DFT results

[r2SCAN + SOC] Cs3CeY3Se8 (space group R-3m): valence spin splitting = 0.00 meV, valence spin splitting coefficient α = 0.00 eV Å, conduction spin splitting = 0.00 meV, conduction spin splitting coefficient α = 0.00 eV Å
[r2SCAN+rVV10] Ba3AlP3 (space group Cmce): elastic constant (C44) = 21.6 GPa, elastic constant (C55) = 13.4 GPa, elastic constant (C66) = 17.4 GPa
[r2SCAN+rVV10] Mg3SnCl8 (space group R-3m): electron effective mass = 0.85 electron masses
[r²SCAN] Sn3CoMn2 (space group Cmmm, no. 65): log moment slope with log volume = 1.10, hydrostatic bulk modulus = 60.2 GPa
[r²SCAN] Ca6Al2Sn (space group Immm): volume = 32 Å³ per atom
[r2SCAN+U] Cr2BiAcO6 (space group R3, no. 146): electron effective mass = 0.49 electron masses
[r²SCAN] BiSnTi4N2 (space group P-6m2, no. 187): field gradient Vzz (Sn) = -32.1 ×10²¹ V/m², field gradient's asymmetry (Sn) = 0.00, field gradient Vzz (Bi) = -54.5 ×10²¹ V/m², field gradient's asymmetry (Bi) = 0.00, quadrupole coupling size (Bi) = 556 MHz, highest NQR line (Bi) = 92.7 MHz
[r²SCAN] Al8Pd2Ce (space group C2/m, no. 12): density = 4.86 g/cm³
[r2SCAN+rVV10] SnPuTl2Te4 (space group P2/m, no. 10): electrons per atom (filled shells, Tl 6s) = 1.9, band centre from the Fermi level (filled shells, Tl 6s) = -4.81 eV, electrons per atom (filled shells, Tl 6p) = 1.1, electrons per atom (filled shells, Pu 6d) = 2.3, electrons per atom (filled shells, Pu 5f) = 5.3, band centre from the Fermi level (filled shells, Pu 5f) = -1.24 eV
[HSE] Ni3P2O8 (space group P-1, no. 2): calculated band gap = 4.1 eV; vs measured: Ni3P2O8 (P21/c): band gap 4.74 eV (powder, diffuse reflectance)
[r²SCAN] Ti2VGa (space group P42/mmc): mean Bader basin volume (Ti) = 12.9 Å³, mean Bader basin volume (V) = 14.9 Å³, mean Bader basin volume (Ga) = 21.5 Å³
[r2SCAN+U] Fe2ZnK3F9 (space group C2, no. 5): electron mass (at 10° from [10−1]) = 0.50 m_e, electron mass (across that direction) = 0.53 m_e
[r²SCAN] Zn3PdZr4 (space group P4/mmm, no. 123): formation energy = -0.4 eV per atom
[r2SCAN+rVV10] TlF (space group P4/nmm, no. 129): bulk modulus = 25 GPa; vs measured: TlF (Pbcm): bulk modulus 19.1 GPa
[r2SCAN+rVV10] BiCu2Rb4Sb (space group Amm2, no. 38): electron effective mass = 0.29 electron masses
[r²SCAN] La12Rh6Sn (space group Im-3): density = 7.15 g/cm³
[r²SCAN] Zr8Hf (space group P6/mmm, no. 191): wavelength (dip in reflectance) = 630 nm, reflectance (dip in reflectance) = 55 %
[r2SCAN+U+rVV10] RuCu2NaCl8 (space group P-1, no. 2): mean Bader basin volume (Na) = 9.4 Å³, mean Bader basin volume (Cu) = 13.4 Å³, mean Bader basin volume (Ru) = 12.5 Å³, mean Bader basin volume (Cl) = 27.1 Å³
[HSE] FeN (space group F-43m): calculated least direct gap = 2.42 eV
[r2SCAN+U] RuCuBiO5 (space group C2/c, no. 15): magnetic moment = 0.0 μB per atom
[r2SCAN+U] CrLaSrO4 (space group I4mm, no. 107): shear modulus = 89.0 GPa, Young's modulus = 224 GPa, Poisson ratio = 0.26, density = 6.11 g/cm³, hydrostatic bulk modulus = 156 GPa, universal anisotropy index = 0.12
[r2SCAN + SOC] Sn2SrRb2S4 (space group C2/m, no. 12): valence spin splitting = 0.00 meV, valence spin splitting coefficient α = 0.00 eV Å, conduction spin splitting = 0.00 meV, conduction spin splitting coefficient α = 0.00 eV Å
[r2SCAN + SOC] C8H3BrO4Zn (space group P21/c, no. 14): valence spin splitting = 0.00 meV, valence spin splitting coefficient α = 0.00 eV Å, conduction spin splitting = 0.00 meV, conduction spin splitting coefficient α = 0.00 eV Å
[r2SCAN+rVV10] InMgAg2Se4 (space group I-4, no. 82): mean Bader charge (Ag) = 0.36 e, mean Bader charge (Mg) = 1.64 e, mean Bader charge (In) = 1.14 e, mean Bader charge (Se) = -0.87 e